Computed values

With PET-OMAD-S (machine-learned potential), we obtain for AlGaN2 [I-42d] a ΔH_f of -1.04 eV per atom. With PBEsol+SOC, we obtain for B1 HfN a ΔH_f of -1.96 eV per atom. Experimentally, it has a formation enthalpy of -373.6 kJ/mol (298.15 K). With DFT-LDA, we obtain for K₄CdAs₂ [R-3m] (remark: doubtful: it includes the strain energy of another functional's geometry) a ΔH_f of -0.41 eV per atom. With PET-OMAD-S (machine-learned potential), we obtain for A15 Mo3Ge [Pm-3n] a ΔH_f of -0.21 eV per atom. Measurements on it find a formation enthalpy of -21 kJ/mol. With WC, we obtain for ordered Ti₀.₂₅Zr₀.₇₅N [P4/mmm] a ΔH_f of -2.12 eV per atom. With DFT (PBEsol), we obtain for Zr₂TaHfN₄ [P-6m2] a ΔH_f of -1.71 eV per atom. Calculations on ZrVWC₂ [R3m] with DFT (PBE) yield a ΔH_f of -0.40 eV per atom. With DFT (PBE), we obtain for chalcopyrite AgInTe₂ a ΔH_f of -0.25 eV per atom. In the lab, it shows a formation enthalpy of -115 kJ/mol (at 298 K, by electromotive force measurements). With DFT-LDA, we obtain for TaHfC₂ [P4/mmm] a ΔH_f of -0.87 eV per atom. With DFT-LDA, we obtain for A15 Cr₃Ge a ΔH_f of -0.18 eV per atom. With DFT-LDA, we obtain for K₂MgC₂O₆ [R-3m] (remark: doubtful: it includes the strain energy of another functional's geometry) a ΔH_f of -2.19 eV per atom. Calculations on SiTiC [Cmmm] with DFT (PBEsol) yield a ΔH_f of -0.11 eV per atom. With DFT (PBE), we obtain for NaCl-type HfB a ΔH_f of -0.41 eV per atom. Experimentally, HfB (phase not stated) has a formation enthalpy of -47 kcal/mol (298 K). With r2SCAN meta-GGA, we obtain for Nb₂HfC [P6₃/mmc] a ΔH_f of -0.38 eV per atom. Calculations on CaCrO₄ [I4₁/amd] with DFT (PBEsol) yield a ΔH_f of -2.45 eV per atom. Experimentally, it has a formation enthalpy of -1379 kJ/mol (tetragonal). Calculations on Mg₅Cd [P-62m] with PET-OMAD-S (machine-learned potential) yield a ΔH_f of -0.05 eV per atom. Calculations on TiSiC₂ [P-4m2] with PET-MAD-S 1.6 (machine-learned potential) yield a ΔH_f of -0.21 eV per atom. With DFT (PBEsol), we obtain for Ti2TaC2N [P-3m1] a ΔH_f of -1.21 eV per atom. With MACE-MPA-0 (machine-learned potential), we obtain for TiTaNbC₃ [I4mm] a ΔH_f of -0.73 eV per atom. Calculations on CsICl2 [R-3m] with r2SCAN meta-GGA yield a ΔH_f of -1.37 eV per atom. Measurements on it find a formation enthalpy of -511 kJ/mol (powder, reaction calorimetry with aqueous silver nitrate). Calculations on AgRh3 [Pm-3m] with DFT (PBE) yield a ΔH_f of 0.28 eV per atom. With DFT (PBE), we obtain for SrAl₂Ga₂ [P-3m1] a ΔH_f of -0.17 eV per atom. Calculations on TiWRuNi [F-43m] with DFT (PBE) yield a ΔH_f of -0.10 eV per atom. With DFT (PBE), we obtain for RuRh [P-3m1] (remark: doubtful: it includes the strain energy of another functional's geometry) a ΔH_f of 0.00 eV per atom.